Crystal; Space group; System; Method; Result; observed
LaOBr; P4/nmm; -; r²SCANh; formation enthalpy -3.34 eV/atom; -
γ-Ni31Si12; -; -; PBE0; formation enthalpy -0.47 eV/atom; formation enthalpy -1850 kJ/mol
akermanite Ca2MgSi2O7; -; -; vdW-DF2; average volume per atom 13.4 Å3/atom; volume 12.81 Å³/atom (297 K, diffraction)
ferroelectric LiNbO3; R3c; -; B3LYP; ε_∞ 4.53; electronic permittivity 4.5 (single crystal, at 1060 nm, square of refractive index at 1.06 um)
chalcopyrite-type ZnGeP2; -; -; B3LYP; calculated direct gap E_g^dir 2.15 eV; smallest direct gap 2.34 eV (chalcopyrite, 298 K, at Gamma)
Cs2PdSe8; #142; -; r²SCAN+rVV10; formation enthalpy -0.58 eV/atom; -
tetragonal TlSe; -; -; r²SCAN+rVV10, corrected for spin-orbit coupling; formation enthalpy -0.33 eV/atom; formation enthalpy -61 kJ/mol (α, 298.15 K, electrochemical cell)
tetragonal CsO2; #139; -; SCAN; calculated direct gap E_g^dir 0.81 eV; -
wolframite-type MgWO4; P2/c; -; PBE+D3; "c33 279 GPa; c44 72.7 GPa; c66 41.7 GPa"; -
γ-CuI; #216; -; AM05; average volume per atom 26.6 Å3/atom; volume 29.08 Å³/atom (diffraction)
TlBiTe2; #166; using the r2SCAN-rVV10 relaxed structure; HISS; calculated direct gap E_g^dir 0.75 eV; -
CsCl-type ScRh; -; -; r2SCAN; length of lattice vector a 3.211 angstrom; a = 3.206 Å (CsCl type)
eitelite Na2Mg(CO3)2; -; -; RPBE; "length of lattice vector a 5.063 angstrom; c-axis lattice parameter 17.171 angstrom"; a = 4.938, c = 16.388 Å (298 K, synchrotron powder XRD)
beta-K2SO4; -; -; revPBE+D3; "c33 53.1 GPa; c44 12.5 GPa; c66 17.9 GPa"; -
V5Si3; I4/mcm; -; BEEF-vdW; magnetic moment per atom 0.00 μB per atom; -
wurtzite-derived Zn2PN3; -; -; PBEsol; "length of lattice vector a 9.295 angstrom; cell length b 5.429 angstrom; c-axis lattice parameter 4.938 angstrom"; a = 9.378, b = 5.477, c = 4.924 Å (powder X-ray diffraction, on the paper's own axes)